r2SCAN+rVV10 gives the (114) face of BeSb<sub>2</sub>Sn in I-42d, tetragonal a surface energy of 0.8 J/m².
RPBE against the same mixture relaxed again predicts that RhCu2Ga7 in P4/mnc (compare: mixture) has an energy in RPBE above the mixture of its competing phases of 16 meV per atom.
r2SCAN meta-GGA gives CdCu<sub>2</sub>Sm<sub>2</sub> in P4/mbm, tetragonal a phonon-limited resistivity at 300 K along the best direction in r2SCAN, with any correction for spin-orbit coupling of 48.24 μΩ cm.
r2SCAN meta-GGA predicts that CO<sub>2</sub>Pm<sub>3</sub> in C2/c, monoclinic has a resistivity at 300 K of 23 μΩ cm.
r2SCAN meta-GGA predicts that Ag<sub>3</sub>Ba<sub>2</sub>Bi<sub>4</sub>Li in P-4m2, tetragonal has a theoretical band gap of 0.0 eV.
HSE06 hybrid DFT gives perovskite BaS<sub>3</sub>Zr in Pnma, orthorhombic a theoretical band gap of 1.8 eV. Experiment gives it a band gap of 1.85 eV (distorted perovskite, ceramic, optical measurement).
r2SCAN meta-GGA gives 3R-AgInO<sub>2</sub> a volume of 15 Å³ per atom. Experiment gives it a volume of 14.63 Å³/atom (diffraction).
HSE06 hybrid DFT gives Mg2InSbN4 in Pmn21 a theoretical band gap of 2.3 eV.